Simulation summary

TlTi2(PO4)3 [R-3c] by HSE => formation energy -2.6 eV per atom
Lu2VO4(AsO4) [I-4m2, tetragonal] by r2SCAN+rVV10 => net magnetic moment 0.0 μB per atom
Pt4Ga3Ge4 [P63/mmc, hexagonal] by r²SCAN => net magnetic moment 0.0 μB per atom
MnRuOsSn [F-43m, cubic] by r²SCAN => net magnetic moment 0.0 μB per atom
divanadium pentoxide [I4/m, tetragonal] by r2SCAN+D4 => volume 15 Å³ per atom [expt.: V2O5 (Pmmn): volume = 12.80 Å³/atom (292 K, diffraction)]
Ta3S2 [I4/mmm] by r2SCAN+rVV10 => exfoliation energy 35.6 meV/Å², exfoliation energy without the dispersion term 8.7 meV/Å²
Ga2Si2O7 [P21/c, monoclinic], carriers: electrons by HSE => least vertical distance from the electrons' band to the next, near its edge, in HSE06, up to 5 eV 1.67 eV
lithium strontium germanate [P3121, trigonal] by r²SCAN => formation energy -2.4 eV per atom
Hg2CdZnS4 (010) surface [Cm, monoclinic] by r²SCAN => surface energy 0.3 J/m²
NbWC2 (10-11) surface [P63/mmc, hexagonal] by r²SCAN => surface energy 2.4 J/m²
LuAl2Te2S2 [R-3m, rhombohedral] by HSE06+D3 => formation energy -1.2 eV per atom
NiZnAs [Pnma, orthorhombic] by r²SCAN => density 7.60 g/cm³, energy above competing phases 85 meV/atom, cohesive energy 3.18 eV/atom, states at Fermi level 0.44 per eV per atom
L12 TaIr3 [Pm-3m, cubic] by r²SCAN => mean energy of a set of vacancies 2.97 eV
Rb2NaNbF6 [I4/mmm, tetragonal] by r²SCAN => formation energy -3.1 eV per atom
Sr2MgOsSi2 [P4/nmm, tetragonal] by GGA-PBEsol => bulk modulus 53 GPa
Na2AgAl13Te20 [P1, triclinic] by r²SCAN => bulk modulus 20 GPa
NaPtGa2 (0001) surface [R-3m, rhombohedral] by r2SCAN+rVV10 => work function 1.9 eV
K5Th4Ir12Si12 [Cmmm], (010) surface by r2SCAN+rVV10 => work function 2.1 eV
NaLaMgTeO6 [P21, monoclinic] by HSE => computed band gap 4.7 eV
CsLa5Ge2Te4 [P-3m1] by r²SCAN => net magnetic moment 0.0 μB per atom
Zr2Ge3 (111) surface [Pmmn, orthorhombic] by r²SCAN => surface energy 1.1 J/m²
Pd4Ge3As9 (02-21) surface [R3, rhombohedral] by r²SCAN => adsorption energy of whole H2S in r2SCAN -0.41 eV
copper germanium sulphide [Imm2, orthorhombic] by HSE => computed band gap 0.7 eV [expt.: Cu2GeS3 (Cc): band gap = 1.65 eV (powder, 295 K, quantum-efficiency edge)]
Ge15P8Te3Se [Pm-3n] by r2SCAN+rVV10 => energy above competing phases 29 meV/atom
TiRh3 [Pm-3m, cubic] by r²SCAN => net magnetic moment 0.0 μB per atom
dithallium oxide (10-13) surface [P-3m1, trigonal] by r2SCAN+rVV10 => surface energy 0.4 J/m²
NaOH·H2O [P-1, triclinic] by r2SCAN+rVV10 => bulk modulus 31 GPa
Na2S·5H2O [Cmcm, orthorhombic] by HSE => computed band gap 4.8 eV
Ba3CdRu2O9 [P63/mmc, hexagonal] by r²SCAN => volume 15 Å³ per atom
LaWB4 [Cmmm, orthorhombic] by r2SCAN+rVV10 => bulk modulus 203 GPa
Sr2SiS4 [P21/m, monoclinic] by r2SCAN+rVV10 => volume 24 Å³ per atom
Cs2LaNdSe4 (20-1) surface [P2/m, monoclinic] by r2SCAN+rVV10 => surface energy 0.6 J/m²